## ion-pair production in the gas phase (e + Rh(O)H → RhO⁺ + H⁻ + e)
r2SCAN-D4//ωB97X-D3(BJ) results
remark: not checked against measurements
thermochemical reaction threshold ΔE(0 K): 10.86 eV

## nantokite (copper(I) chloride)
rev-vdW-DF2 results
remark: has imaginary modes
atomic volume: 19 Å³ per atom
observed: volume = 19.90 Å³/atom (diffraction)

## Ta(NMe2)5 adsorbed on bare monoclinic ZrO2(-111), coverage 0.75 per nm², intact
r2SCAN+rVV10 results
remark: partly dissociated, with a bond stretched by over 18%
shortest adsorbate–surface N–Zr distance: 2.34 Å
shortest adsorbate–surface Ta–O distance: 1.98 Å
largest adsorption-induced change in Ta-N bond length: 0.424 Å
largest adsorption-induced change in C-N bond length: 0.039 Å
largest adsorption-induced change in C-H bond length: -0.015 Å

## clean W(110), reaction MoCl5 → MoCl5* (between the inhibitors) at a full inhibitor layer of C6H6 (bound by C6H6 → C6H5* + ½ H2; 2.7 per nm²), 1.48 nm² cell, gas at 10 Pa
transition-state theory on rev-vdW-DF2//r2SCAN+rVV10 results
remark: not checked against measurements; each molecule is taken to wait as the bound ion; from a constrained structure, not a true saddle; the adsorbed precursor is ionized, so this holds only at about one per cell; the inhibitors move aside, over an unknown barrier; the product can fall back, so it assumes a further step that takes 1 s; the top may be a constrained point on the way into the layer; with estimated vibrations
log10 of the net rate per site in s⁻¹ at 250 °C, ignoring competing reactions: -0.8
log10 of the net rate per site in s⁻¹ at 400 °C, ignoring competing reactions: -2.7
log10 of the net rate per site in s⁻¹ at 550 °C, ignoring competing reactions: -4.7